compound & symmetry & theory & V/N [Å^3/atom] & observed \\
\hline
trigonal BaSi2 & P-3m1 & vdW-DF-cx & 24.9 & volume = 25.20 Å³/atom (diffraction) \\
BiScSe$_3$ & Pnma, No. 62 & r2SCAN+rVV10 & 26.5 & - \\
Cu2GeTe2Se & Cmc21 & HSE06+D3 & 24.0 & - \\
Pb$_6$WO$_6$(BO$_3$)$_2$ & Cmcm, No. 63 & r2SCAN+rVV10 & 16.1 & - \\
stannite CuZn$_2$GaS$_4$ & - & DFT-r2SCAN & 19.1 & volume = 19.03 Å³/atom (299 K, diffraction) \\
LaNi$_2$Al$_3$ & Cmcm, No. 63 & DFT-r2SCAN & 16.8 & volume = 17.06 Å³/atom (diffraction) \\
ScSbTe3 & Pnma & r2SCAN+D4 & 32.7 & - \\
zinc-blende GaP & - & r2SCAN+rVV10 & 20.1 & volume = 20.24 Å³/atom (diffraction) \\